Computed values

Sr2Ge3Se8 (C2/m)
functional: DFT (PBEsol)
calculated E_gap: 0.00 eV

USbBi (P4/nmm), (001) in-plane biaxial strain of +3.6%
functional: LDA (VWN)
magnetization M: 0.00 μB/atom

Zn8SeTe7 (Pmm2)
functional: r2SCAN meta-GGA
electron effective mass: 0.13 m_e

Mg2LuSbO6 (R3)
functional: r2SCAN meta-GGA
incompressibility: 163 GPa

BaCd2 (Imma)
functional: DFT (PBEsol)
incompressibility: 33 GPa

Sr6AgIn (I4/mmm), -0.75% uniaxial strain along [110]
functional: r2SCAN meta-GGA
average strain perpendicular to the loading direction: 0.230 %

Lu2S3 (Fddd)
functional: mBEEF
strong-absorption edge at α = 10 × 10⁴ cm⁻¹: 3.267 eV
reflectivity R(λ = 589 nm): 19.56 %
real part of the complex refractive index at 589 nm: 2.586
absorption index k at 589 nm: 0.000
real part of the complex refractive index at 193 nm: 2.498

Sr2Cu2SiGe5 (Amm2)
functional: r2SCAN meta-GGA
calculated E_gap: 0.00 eV

Hf2TeSH2Br2 (Pm)
functional: MGGAC
strong-absorption edge at α = 10 × 10⁴ cm⁻¹: 2.485 eV
reflectivity R(λ = 589 nm): 24.88 %
real part of the complex refractive index at 589 nm: 2.990
absorption index k at 589 nm: 0.009
real part of the complex refractive index at 193 nm: 2.027
absorption index k at 193 nm: 1.564

IrPb2 (Fm-3m)
functional: vdW-DF2
density of states N(E) averaged over approximately EF ± 0.2 eV: 0.574 states/eV per atom
mean Fermi velocity ⟨vF⟩: 6.083 10⁵ m/s
isotropic shear modulus μ (Hill approximation): 15.28 GPa
VRH Young's modulus: 42.46 GPa
C11: 102.2 GPa
C12: 44.95 GPa

Pb3MnBi2O9 (P-3m1)
functional: TM
magnetization M: 0.21 μB/atom

HfPd6Sn (P4/mmm), with the lattice vectors of HfRh6Sn
functional: PBEsol+SOC
density of states N(E) averaged over approximately EF ± 0.2 eV: 0.175 states/eV per atom

MoIrCo5Al (Amm2)
functional: MACE-MPA-0 (machine-learned potential)
min. optical phonon freq. at Γ (imag. as negative): 93.40 cm⁻¹

In4GaAs4P (R3m)
functional: PET-OMAD-S (machine-learned potential)
C44: 22.96 GPa
νH: 0.298
Vickers hardness predicted by an empirical model: 3.981 GPa
polycrystalline longitudinal sound velocity: 4.134 km s⁻¹
shear sound speed (polycrystalline): 2.217 km s⁻¹
elastic-constant Debye temperature TD: 246.9 K

MnCN2 (P-6m2)
functional: AM05
magnetization M: 0.00 μB/atom

YAgSe2 (P-421m)
functional: PET-OMat-S+D3(BJ) (machine-learned potential)
heat of formation: -1.25 eV atom⁻¹

Cr6InSi (Pm-3), (001) in-plane biaxial strain of -2%
functional: r2SCAN meta-GGA
density of states N(E) averaged over approximately EF ± 0.2 eV: 0.582 states/eV per atom
E(ε) − E(0): 12.65 meV/atom
avg. in-plane stress (+ = tension): -8.760 GPa

Li2BeSi (F-43m)
functional: PET-OMAD-S (machine-learned potential)
V/N: 11.6 Å³ per atom

Mn2Co3NiAu2N (Fmm2)
functional: r2SCAN meta-GGA
maximum distance from Co to its first-shell neighbors: 2.009 angstrom

CO2 (P42/mnm), at p = 1.5 GPa
functional: optB88-vdW
V/N: 12.4 Å³ per atom
measured: CO2 (Pa-3) at ambient pressure: volume 14.82 Å³/atom (150 K, diffraction)

Zr2NiGeSi (C2/m), -1.2% biaxial strain in the (001) plane
functional: DFT (PBEsol)
V/N: 15.8 Å³ per atom

Cs5AuO2Te (P4/mmm), +0.75% uniaxial strain parallel to [001]
functional: ωB97X
calculated lowest direct bandgap: 6.250 eV
median of the optical transition energies: 11.92 eV

La2MoO6 (I-42m), at p = 12 GPa
functional: PET-OMAD-S (machine-learned potential)
V/N: 15.1 Å³ per atom
measured: La2MoO6 (I-42m) at ambient pressure: volume 14.85 Å³/atom (diffraction)

FeCoPd4Ni5 (Cm), (001) in-plane biaxial strain of +3%
functional: SevenNet-0 (machine-learned potential)
V/N: 12.8 Å³ per atom